With hybrid DFT (HSE06), we obtain for Zn2GaBiO6 in R3 a ΔEf of -1.34 eV/atom.
With PET-OMAD-S (machine-learned potential), we obtain for Pd5Sn in Pmmn (on the lattice of Pd5Al) an arithmetic mean of the Voigt and Reuss shear moduli of 65.96 GPa, an E_VRH of 181.2 GPa, a Poisson's ratio (Voigt–Reuss–Hill average) of 0.374, an aggregate compressional wave velocity VP of 5.103 km s⁻¹, an isotropic aggregate VS of 2.291 km s⁻¹ and a Debye temperature ΘD from the average sound velocity of 316.7 K.
With DFT (r2SCAN), we obtain for orthorhombic Co1 Hf1 Si1 in Pnma (+2.4% biaxial strain in the (001) plane) a volume per atom of 14.6 Å³ per atom.
Calculations on hexagonal Al3 Pt2 U1 in P6/mmm with DFT (PBEsol) (remark: not the ground state) yield a bulk modulus of 151 GPa.
With PET-MAD-S 1.6 (machine-learned potential), we obtain for trigonal Al1 Ga1 In1 P3 in P3m1 (on the lattice of InGaAlAs3) a softest optical mode frequency at q = 0 (negative if unstable) of 67.48 cm⁻¹.
With DFT (r2SCAN), we obtain for K5CuAs2 in R-3m (remark: doubtful) a reciprocal of the direction-averaged inverse hole effective mass of 1.476 m_e.
Calculations on monoclinic C2H5O3Re in P21/c (at 6 GPa) with HSE06+D3 yield a maximum first-shell O–neighbour separation r_max of 1.702 angstrom and a change in cell volume of -22.72 %.
Calculations on NdNiBi in F-43m with N12 yield a volume per atom of 23.8 Å³ per atom.
With MS1, we obtain for Zr in Fm-3m a volume per atom of 23.2 Å³ per atom. As measured, Zr (Im-3m) has a volume of 23.72 Å³/atom (diffraction).
With DFT (r2SCAN), we obtain for tetragonal La2 Pt5 Si2 in P4/mmm (on the lattice of Y2Pt5Si2) (remark: doubtful) a near-Fermi-level density of states (DOS, window half-width ≈ 0.2 eV) of 0.454 states/eV per atom.
Calculations on rhombohedral Ge4 S4 Sn1 Te1 in R3m with MACE-MPA-0 (machine-learned potential) (remark: doubtful: it relaxed to a cell whose proportions differ from the given one's by over 8%) yield a second-order elastic constant C44 of 18.77 GPa, a Poisson's ratio (Voigt–Reuss–Hill average) of 0.315, an aggregate compressional wave velocity VP of 3.498 km s⁻¹, an isotropic aggregate VS of 1.819 km s⁻¹ and a Debye temperature ΘD from the average sound velocity of 211.2 K.
Calculations on MgO in Pm-3m with DFT (r2SCAN) yield a reciprocal of the direction-averaged inverse hole effective mass of 1.114 m_e.
Calculations on monoclinic As1 S2 Sb2 in C2/m (+2.25% biaxial strain in the (001) plane, other dimensions held) with r2SCAN+D3(BJ) yield an energy difference ΔE with respect to the unstrained lattice of 6.597 meV atom⁻¹ and an average in-plane normal stress (+ tensile, − compressive) of 1.804 GPa.
Calculations on rhombohedral S7 Sn1 Zn6 in R3m with DFT (PBEsol) yield a volume per atom of 20.6 Å³ per atom.
Calculations on orthorhombic Ag2 Ge1 Hg1 Se4 in Pmn21 (+2% biaxial strain in the (001) plane, other dimensions held) with hybrid DFT (HSE06) yield a calculated band gap of 0.54 eV.
With DFT (r2SCAN), we obtain for monoclinic Ba1 Cd1 Se4 Ti1 in P21/m a unit-cell edge length a of 6.414 angstrom, a unit-cell parameter b of 7.540 angstrom, a lattice parameter c of 8.778 angstrom, a density ρ of 4.956 g/cm3, a nearest-neighbor distance averaged over all atoms of 2.550 angstrom and an angle β between the conventional lattice vectors a and c of 104.4 degrees.
Calculations on orthorhombic Ag1 In3 Ni1 Rh1 in Amm2 (+2% biaxial strain in the (001) plane, other dimensions held) with DFT (PBEsol) yield a near-Fermi-level density of states (DOS, window half-width ≈ 0.2 eV) of 0.458 states/eV per atom and an average in-plane normal stress (+ tensile, − compressive) of 5.089 GPa.
With hybrid DFT (HSE06), we obtain for orthorhombic As4 B1 Ga4 P1 in Imm2 (+2% biaxial strain in the (100) plane) a unit-cell edge length a of 3.785 angstrom, a unit-cell parameter b of 3.913 angstrom, a lattice parameter c of 28.26 angstrom, a density ρ of 4.922 g/cm3, a nearest-neighbor distance averaged over all atoms of 2.360 angstrom and a minimum first-shell distance around Ga of 2.402 angstrom.
Calculations on K3Na2AuO2Te in P-4m2 with DFT (LDA) yield a volume per atom of 24.9 Å³ per atom.
Calculations on trigonal Cu2 Ga1 O4 Sc1 in P-3m1 with SevenNet-l3i5 (machine-learned potential) yield an arithmetic mean of the Voigt and Reuss shear moduli of 47.21 GPa, an E_VRH of 127.8 GPa, a second-order elastic constant C11 of 191.4 GPa, a second-order elastic constant C12 of 82.43 GPa, a second-order elastic constant C13 of 106.7 GPa and a second-order elastic constant C33 of 432.1 GPa.
With r2SCAN+D3(BJ), we obtain for orthorhombic C4H6O2 in Fdd2 (at 2 GPa) a volume per atom of 8.1 Å³ per atom.
Calculations on IrCo2Pt2 in P4/n with DFT (LDA) yield a magnetic moment of 0.73 μ_B/atom.
Calculations on monoclinic Ge1 Mn1 Se4 in P2/m (spins alternating (010) planes) with hybrid DFT (HSE06) yield a largest single-site spin moment (m_max) of 3.491 μ_B.
Calculations on monoclinic Pt1 Te4 Ti1 in P2/m with r2SCAN+D3(BJ) yield a minimum first-shell distance around Ti of 2.746 angstrom and a maximum first-shell Ti–neighbour separation r_max of 2.784 angstrom.